| formula | symmetry | method | V/N [Å³ per atom] | measured |
|---|---|---|---|---|
| Co6CuAg | No. 25 | DFT-PBEsol | 11.4 | - |
| YTeO | No. 64 | SevenNet-0 (machine-learned potential) | 21.2 | - |
| Cd5Se4Te | No. 82 | DFT-PBEsol | 29.2 | - |
| Ag2SnS2Se | Cmc21 | DFT-PBEsol | 24.7 | - |
| YAuAgGa | No. 44 | DFT-PBEsol | 19.0 | - |
| HfTaGaC | No. 164 | SevenNet-0 (machine-learned potential) | 15.5 | - |
| Au2InBi | P-6m2 | HSEsol | 23.2 | - |
| SiAsS | P-1 | HSE06+D3 | 23.9 | - |
| LiCrGe2O6 | No. 15 | DFT-r2SCAN | 11.1 | LiCrGe2O6 (P21/c): volume = 10.79 Å³/atom (295 K, diffraction) |
| ZrMnZnCu3 | No. 160 | DFT-PBEsol | 13.7 | - |
| La2GaAlSi4 | No. 38 | DFT-r2SCAN | 20.4 | - |
| GdPd2SiGe | Cmcm | SevenNet-0 (machine-learned potential) | 18.2 | - |
| Ca2RuH6 | Fm-3m | WC | 10.1 | - |
| Hf3Ni2Ge4 | No. 12 | DFT-PBEsol | 15.8 | - |
| CrFeSi | No. 216 | SevenNet-0 (machine-learned potential) | 13.2 | - |
| LaCo4Si | No. 65 | MACE-MPA-0 (machine-learned potential) | 14.4 | - |